Calculated properties

| crystal | symmetry | case | lab value | theory | remark | result |
|---|---|---|---|---|---|---|
| Sb4GaVO10 | Cm | -0.8% biaxial strain in the (001) plane | - | DFT-LDA | doubtful | directional harmonic mean hole mass ⟨1/m_h*⟩⁻¹ 2.957 m0 |
| AlGaAsP | Pmm2 | +2.4% biaxial strain in the (010) plane | - | GGA-PBE | - | directional harmonic mean hole mass ⟨1/m_h*⟩⁻¹ 0.191 m0; energy relative to the unstrained structure 11.81 meV/atom; mean in-plane stress σ_∥ (positive = tensile) 3.540 GPa |
| SnGeS4 | I-4 | +0.8% uniaxial strain along [100] | - | mBJ | doubtful | directional harmonic mean hole mass ⟨1/m_h*⟩⁻¹ 0.831 m0 |
| cubic CsPbF3 | Pm-3m | +1.5% uniaxial strain along [001] | - | r2SCAN meta-GGA | - | directional harmonic mean hole mass ⟨1/m_h*⟩⁻¹ 0.367 m0; energy relative to the unstrained structure 1.313 meV/atom; uniaxial normal stress (compression negative) 1.212 GPa |
| SnGeSTe | R3m | +2.25% shear strain between [1-100] and [0001] | - | SCAN | - | directional harmonic mean hole mass ⟨1/m_h*⟩⁻¹ 0.113 m0 |
| Zn2YNbO6 | Cc | - | - | r2SCAN meta-GGA | doubtful | directional harmonic mean hole mass ⟨1/m_h*⟩⁻¹ 2.760 m0 |
| SrAl2HfO6 | P4/mmm | at 1.5 GPa | - | GGA-PBEsol | - | directional harmonic mean hole mass ⟨1/m_h*⟩⁻¹ 0.826 m0 |
| Ga2CS | P3m1 | - | - | revTPSS | - | directional harmonic mean hole mass ⟨1/m_h*⟩⁻¹ 0.322 m0 |
| InGa2AlSe4 | P3m1 | +2% biaxial strain in the (0001) plane, other dimensions held | - | DFT-LDA | - | directional harmonic mean hole mass ⟨1/m_h*⟩⁻¹ 0.148 m0 |
| SnSiO4 | I41md | - | - | GGA-PBE | - | directional harmonic mean hole mass ⟨1/m_h*⟩⁻¹ 1.476 m0 |
| wurtzite ZnS | P63mc | +3% uniaxial strain along [1-100] | unstrained ZnS (P63mc): hole mass 0.49 m_e (in the basal plane, top) | GGA-PBE | - | directional harmonic mean hole mass ⟨1/m_h*⟩⁻¹ 0.452 m0; energy relative to the unstrained structure 4.646 meV/atom; uniaxial normal stress (compression negative) 2.631 GPa |
| Sb2S2Te | I41md | - | - | GGA-PBEsol | - | directional harmonic mean hole mass ⟨1/m_h*⟩⁻¹ 0.522 m0 |